Crystal  Space group  Case  experiment  Method  Remark  Result
jacobsite (manganese ferrite)  -  -  formation enthalpy = -1230 kJ/mol (298 K, thermochemical tables)  RPBE  -  formation energy -1.25 eV per atom
monoclinic K2CuIn3Se6  C2/c  -  -  PBE0  -  calculated least direct gap 2.50 eV
monoclinic Li(H2SeO3)(HSeO3) (lithium trihydrogen selenite)  Pc  -  formation enthalpy = -1371.7 kJ/mol (single crystal, 298.15 K, solution calorimetry)  optB88-vdW  -  formation energy -1.14 eV per atom
tetragonal Fe2As (diiron arsenide)  P4/nmm  -  -  AM05  -  elastic constant C33 349 GPa; elastic constant C44 26.4 GPa; elastic constant C66 77.1 GPa
gamma-copper(I) bromide  F-43m  at the r2SCAN geometry  band gap = 2.94 eV (cubic, 300 K, direct)  r²SCANh  -  calculated least direct gap 1.80 eV
hexagonal Laves phase LaOs2  -  -  LaOs2 (Fd-3m): volume = 19.29 Å³/atom (diffraction)  r²SCANh  -  volume 19.1 Å³ per atom
beta-sodium ferrite  -  -  formation enthalpy = -698.3 kJ/mol (orthorhombic, 298 K)  LDA  -  formation energy -1.64 eV per atom
orthorhombic Mo2BC (molybdenum borocarbide)  Cmcm  -  -  LDA  -  elastic constant C33 618 GPa; elastic constant C44 187 GPa; elastic constant C66 193 GPa
scheelite-type potassium periodate  -  -  a = 5.75, c = 12.63 Å (tetragonal)  RPBE  -  lattice constant a 6.033 Å; lattice constant c 13.955 Å
monoclinic RhSi (rhodium silicide)  P21/c  -  a = 4.588, b = 4.568, c = 5.535 Å (on the paper's own axes)  rev-vdW-DF2  -  lattice constant a 4.598 Å; lattice constant b 4.585 Å; lattice constant c 5.597 Å; cell angle β 115.28 degrees
cubic MnIrSn  F-43m  -  -  r²SCAN, corrected for spin-orbit coupling  -  formation energy -0.31 eV per atom
hexagonal close-packed ruthenium  -  -  shear modulus = 170 GPa (hcp, 298 K, annealed), Young's modulus = 414 GPa (static), Poisson's ratio = 0.25 (hcp), C11 = 576.3 GPa (hexagonal, single crystal, 293 K, ultrasonic), C12 = 187.4 GPa (hexagonal, single crystal, 293 K, ultrasonic), C13 = 175 GPa (single crystal, 295 K, picosecond acoustics)  vdW-DF-cx  -  isotropic shear modulus 213 GPa; isotropic Young's modulus 530 GPa; isotropic Poisson's ratio 0.243; elastic constant C11 620 GPa; elastic constant C12 202 GPa; elastic constant C13 188 GPa
orthorhombic SrGa2S4 (strontium thiogallate)  Fddd  -  -  PBE  of the electrons alone, at long wavelengths  refractive index 2.29; birefringence 0.254
tetragonal RhSn2  I4/mcm  -  -  PBE  -  formation energy -0.38 eV per atom
spinel cadmium ferrite  Fd-3m  -  a = 8.69 Å (cF56)  r²SCAN+D3  -  lattice constant a 8.689 Å
α-dibismuth trimolybdenum dodecaoxide  -  -  -  optB88-vdW  -  lattice constant a 7.751 Å; lattice constant b 11.501 Å; lattice constant c 11.879 Å; cell angle β 114.48 degrees
orthorhombic CsDyCdSe3  Cmcm  -  a = 4.242, b = 15.827, c = 11.083 Å (153 K, diffraction, on the paper's own axes)  BLYP  -  lattice constant a 4.395 Å; lattice constant b 16.836 Å; lattice constant c 11.477 Å
orthorhombic Sb2Se3  Pnma  -  volume = 26.92 Å³/atom (diffraction)  MACE-MPA-0 (a learned potential that was trained on PBE), at its own relaxed structure and not DFT's  -  volume 31.0 Å³ per atom
gamma′-Ni3Al  Pm-3m  -  bulk modulus = 173.9 GPa (single crystal)  r²SCAN+D4  -  bulk modulus 209 GPa
α-Sb5O7I  -  -  volume = 19.20 Å³/atom (diffraction)  SCAN  -  volume 19.7 Å³ per atom
scheelite-type calcium tungstate  -  -  -  PBE0  -  calculated band gap 6.60 eV
rutile-type manganese(II) fluoride  -  -  -  r²SCAN+rVV10  the highest polar mode's  TO phonon at Γ 375 cm⁻¹
rock-salt TiC  Fm-3m  -  formation enthalpy = -184.1 kJ/mol, or -0.954 eV/atom (298.15 K, oxygen bomb calorimetry)  optB86b-vdW  -  formation energy -0.95 eV per atom
cubic Sr(NO3)2 (strontium nitrate)  Pa-3  -  -  SCAN  -  calculated band gap 4.38 eV
orthorhombic Ba2BiFeS5  Pnma  -  a = 12.096, b = 8.893, c = 8.824 Å (orthorhombic Pnma, powder, 300 K, synchrotron XRPD Rietveld, on the paper's own axes)  r2SCAN  -  lattice constant a 12.205 Å; lattice constant b 8.913 Å; lattice constant c 8.989 Å
rock-salt AgCl  Fm-3m  -  C44 = 6.24 GPa (single crystal)  HSE06  -  elastic constant C33 53.9 GPa; elastic constant C44 7.6 GPa; elastic constant C66 7.6 GPa
eulytine-type bismuth germanate  -  -  volume = 15.22 Å³/atom (diffraction)  BLYP  -  volume 16.9 Å³ per atom
KTaO3  Pm-3m  -  -  r²SCAN+rVV10  the highest polar mode's  TO phonon at Γ 541 cm⁻¹
scheelite-type SrMoO4  I41/a  -  volume = 14.64 Å³/atom (298 K, diffraction)  MS2  -  volume 14.6 Å³ per atom
cubic HoPt2  Fd-3m  -  -  rVV10  -  formation energy -1.07 eV per atom
crocoite (lead chromate)  -  -  volume = 14.62 Å³/atom (diffraction)  B3LYP  -  volume 15.9 Å³ per atom
olivine-type Mg2GeSe4  -  -  -  PBE  -  lattice constant a 13.637 Å; lattice constant b 7.940 Å; lattice constant c 6.389 Å